| crystal | space group | lab value | functional | volume [Å³ per atom] |
|---|---|---|---|---|
| La₂GaCu₃O₆ | C2/m, monoclinic | - | HSE06 | 15.5 |
| ZrMoC₂ | R3m, rhombohedral | - | SevenNet-0 (machine-learned potential) | 11.9 |
| HgGe₂ZnTe₄ | C2/m, monoclinic | - | r²SCAN | 26.1 |
| fluorite-type SrCl2 | Fm-3m | volume = 28.30 Å³/atom (diffraction) | PBEsol | 27.5 |
| NbSeS₄ | C2/c, monoclinic | - | rVV10 | 23.3 |
| CoAl₄ | I4/mmm, tetragonal | - | r²SCAN | 14.2 |
| CoCN2 | P63/mmc | - | r²SCAN | 8.8 |
| Cs₂NaAlCl₆ | Fm-3m, cubic | - | PBEsol | 26.6 |